Computed values

YFeO3 [R-3c] was studied in r2SCAN meta-GGA, where its net magnetic moment equals 0.99 μB per atom.

PuGe3 [P4/mmm] was studied in DFT (PBEsol), where its net magnetic moment equals 0.00 μB per atom.

Within DFT (PBEsol), Fe4PtMn3 [C2/m] (constrained to the Fe4PtPd3 lattice) (remark: doubtful: the run may have ended in a false, metastable or unconverged electronic or spin state) is found to have a net magnetic moment of 2.51 μB per atom.

CaCoF5 [C2/m] was studied in AK13, where its net magnetic moment equals 0.00 μB per atom.

Within DFT (PBEsol), UAu2 [Cmmm] (biaxial ε∥ = +3%, (001) plane) is found to have a net magnetic moment of 0.00 μB per atom.

Within r2SCAN meta-GGA, beta-O [R-3m] (biaxial ε∥ = -2%, (0001) plane) is found to have a net magnetic moment of 1.00 μB per atom.

Within HISS, C15 PuNi2 [Fd-3m] is found to have a net magnetic moment of 1.65 μB per atom.

Within SOGGA, FePd3 [Pmmn] (moments aligned in the same direction) is found to have a net magnetic moment of 1.06 μB per atom. Experimentally, FePd3 (Cu3Au type, Pm-3m) has a saturation moment per atom of 1.06 μB (300 K).

VSnS2Se2 [C2/m] was studied in SCAN+rVV10, where its net magnetic moment equals 0.17 μB per atom.

Co3NiAl2 [Cm] (ε_biax = +1.6% in the (100) plane, all other strains zero) was studied in HSEsol, where its net magnetic moment equals 0.98 μB per atom.

Cu2MoCl6 [R-3] (-1.5% biaxial strain in the (0001) plane) was studied in r²SCAN+D3(BJ), where its net magnetic moment equals 0.22 μB per atom.

Within DFT (PBEsol), SrNiO2 [P4/mmm] is found to have a net magnetic moment of 0.14 μB per atom.

MnPtNiGa [F-43m] was studied in r2SCAN meta-GGA, where its net magnetic moment equals 1.13 μB per atom.

MnSe [P-3m1] (biaxial ε∥ = +1%, (0001) plane) was studied in HSE06 hybrid DFT, where its net magnetic moment equals 0.00 μB per atom.

CrNi3Te4 [R3m] (moments aligned in the same direction) was studied in HSE06 hybrid DFT, where its net magnetic moment equals 0.14 μB per atom.

MnFe3Co3 [Fmm2] (+2.4% uniaxial strain along [010]) was studied in r²SCAN+rVV10, where its net magnetic moment equals 2.48 μB per atom.

Within HSE06+D3(BJ), NaMnAs [P4/nmm] (remark: not the ground state) is found to have a net magnetic moment of 1.36 μB per atom.

Within PBEsol+SOC, Ta2Fe3Co [R-3m] (moments aligned in the same direction) is found to have a net magnetic moment of 0.51 μB per atom.

Zn2VSe4 [I-4] was studied in PBEsol+SOC, where its net magnetic moment equals 0.14 μB per atom.

Fe2NiB2 [P4/mbm] was studied in BLYP, where its net magnetic moment equals 0.70 μB per atom.

Within r²SCAN+rVV10, VPtSe2Te2 [P-3m1] is found to have a net magnetic moment of 0.22 μB per atom.

Within HSE12s, MnB4 [Immm] (spins up-up-down) is found to have a net magnetic moment of 0.05 μB per atom.

PuIn2 [Cmmm] (biaxial ε∥ = +1.5%, (100) plane) was studied in HSEsol (remark: not the ground state), where its net magnetic moment equals 0.00 μB per atom.

Within PBEsol+SOC, USSe [Pnma] (+0.5% [100] uniaxial strain) is found to have a net magnetic moment of 0.52 μB per atom. When unstrained USSe (Pnma) is measured, the saturation moment per atom is 0.5 μB (magnetisation).